DFT results

r2SCAN+U run on Rb3PuBr6 (rubidium plutonium bromide) [P21/c, No. 14] finished: mean atomic volume = 40.7 Å³ per atom
r2SCAN+U run on Rb3Y3PuO8 [R-3m] finished: mean atomic volume = 18.4 Å³ per atom
r2SCAN+rVV10 run on Bi3MnSe6 (bismuth manganese selenide) [R3, No. 146] finished: mean atomic volume = 27.9 Å³ per atom
DFT (r2SCAN) run on Co-Ru compound Co3Ru [P63/mmc, No. 194] finished: mean atomic volume = 11.6 Å³ per atom
r2SCAN+rVV10 run on C5H4CdN10 [P-1] finished: mean atomic volume = 11.1 Å³ per atom; vs experiment: volume 11.78 Å³/atom (298 K, diffraction)
DFT (r2SCAN) run on Sc-Pd-Au-In compound Sc4Pd2AuIn [R-3m, No. 166] finished: mean atomic volume = 19.4 Å³ per atom
DFT (r2SCAN) run on Ti-Ta-W-Al compound TiTaWAl [P4mm, No. 99] finished: mean atomic volume = 16.4 Å³ per atom
DFT (r2SCAN) run on nickelskutterudite (As3Ni) [Im-3, No. 204] finished: mean atomic volume = 18.1 Å³ per atom